Calculated properties

Q: What does r²SCAN give for Lu2GaTe (R-3m)?
A: The enthalpy of formation is -0.97 eV/atom.

Q: What does HSE give for Mo3Bi (Pm-3n) (remark: doubtful: it includes the strain energy of another functional's geometry)?
A: The enthalpy of formation is 0.51 eV/atom.

Q: What does r²SCAN give for BaSrZrPdO6 (F-43m)?
A: The enthalpy of formation is -2.61 eV/atom.

Q: What does optB88-vdW give for Pb3MgSe4 (R-3m) (remark: doubtful: it includes the strain energy of another functional's geometry)?
A: The enthalpy of formation is -0.75 eV/atom.

Q: What does LDA give for SrMn2Sn2 (I4/mmm) (remark: doubtful: it includes the strain energy of another functional's geometry)?
A: The enthalpy of formation is -0.01 eV/atom.

Task: estimate the vdW-DF2 result for BaCaPtO3 (C2/m).
Answer: enthalpy of formation -2.37 eV/atom

Q: What does GGA-PBEsol give for Sr2CuO2Br (R-3m)?
A: The enthalpy of formation is -2.15 eV/atom.

Task: estimate the r2SCAN+rVV10 result for MgZnCdSe2Te (Cm).
Answer: enthalpy of formation -0.83 eV/atom

Task: estimate the AM05 result for roquesite (CuInS2) (remark: doubtful: it includes the strain energy of another functional's geometry).
Answer: enthalpy of formation -0.45 eV/atom
In experiments on it, the formation enthalpy is -222 kJ/mol (give or take 0.034, from 902 to 1,110 K, by Knudsen-cell mass spectrometry).

Q: What does r²SCAN give for HgMn3S2Te2 (R3m) (remark: not the ground state)?
A: The enthalpy of formation is -0.65 eV/atom.

Task: estimate the PBEsol+D3 result for RbKAgP (P2_1/m).
Answer: enthalpy of formation -0.31 eV/atom

Task: estimate the r²SCAN result for Ti6Nb2PdPt3 (I4mm).
Answer: enthalpy of formation -0.60 eV/atom